Within PBEsol, SnHgS2 (space group R3m) is found to have a calculated lowest direct bandgap of 0.707 eV.

Within HSE06, Hg1 S3 Zn2 (space group No. 24) is found to have a calculated lowest direct bandgap of 1.640 eV and a direction-averaged hole mass m$_h$ (harmonic mean) of 0.393 m_e.

GaAl2N3 (space group Cmc21) was studied in HSE06, where its calculated lowest direct bandgap equals 4.802 eV. When GaAl2N3 (alloy, P63mc) is measured, the band gap is 4.87 eV (film, optical transmittance and reflectance).

Bi1 Te2 Tl1 (space group No. 160) was studied in HSE06, where its calculated lowest direct bandgap equals 0.924 eV.

Ag1 Cd1 Cu1 Se4 Si1 (space group No. 82) (cell parameters taken from AgCuCdGeSe$_4$) was studied in HSE06, where its calculated lowest direct bandgap equals 1.283 eV.

Within vdW-DF-cx, B1 Br2 Mg1 O3 Rb1 Zn1 (space group No. 146) is found to have a calculated lowest direct bandgap of 4.282 eV.

Hf1 N2 O1 Zr1 (space group No. 107) was studied in HSE06, where its calculated lowest direct bandgap equals 2.994 eV.

Within HSE06, Al1 Sb1 (space group No. 216) ((111) plane strained biaxially by +1%) is found to have a calculated lowest direct bandgap of 1.973 eV. Experimentally, unstrained Al1 Sb1 (zincblende, F-43m) has a smallest direct gap of 2.22 eV.

LiNbO3-type ZnTiO$_3$ (space group No. 161) ((0001) plane strained biaxially by -1.5%) was studied in r2SCAN, where its calculated lowest direct bandgap equals 3.294 eV. In the lab, unstrained ZnTiO3 (R-3) shows a band gap of 3.1 eV.

Al8 As3 P4 Sb1 (space group No. 156) (under uniaxial strain of -0.75% in the [11$\bar{2}$0] direction) was studied in r²SCAN+SOC, where its calculated lowest direct bandgap equals 0.748 eV.

Within HSE06, Ba1 Cd1 O1 Se1 (space group No. 186) is found to have a calculated lowest direct bandgap of 2.632 eV.

Cu1 Ga1 Hg2 Se4 (space group No. 82) was studied in HISS+SOC, where its calculated lowest direct bandgap equals 0.849 eV and its direction-averaged hole mass m$_h$ (harmonic mean) equals 0.183 m_e.

CdZn3W4O16 (space group P2) (on the lattice of MgZn3W4O16) was studied in HSE06, where its calculated lowest direct bandgap equals 4.455 eV.

Cd1 O4 Zn3 (space group No. 160) ((11$\bar{2}$0) plane strained biaxially by -1.6%) was studied in Hartree-Fock, where its calculated lowest direct bandgap equals 9.957 eV. Experimentally, Cd1 O4 Zn3 (alloy, P63mc) has a band gap of 2.46 eV (film, near-band-edge luminescence).

delafossite CuInO$_2$ (sheared by +3.6% between the [11$\bar{2}$0] and [1$\bar{1}$00] axes) was studied in HISS, where its calculated lowest direct bandgap equals 3.669 eV, its elastic strain energy equals 3.427 meV/atom and its τ$_{shear}$ equals 2.261 GPa.

Within r²SCAN0+SOC, BaScTe2F (space group P4/mmm) is found to have a calculated lowest direct bandgap of 1.717 eV.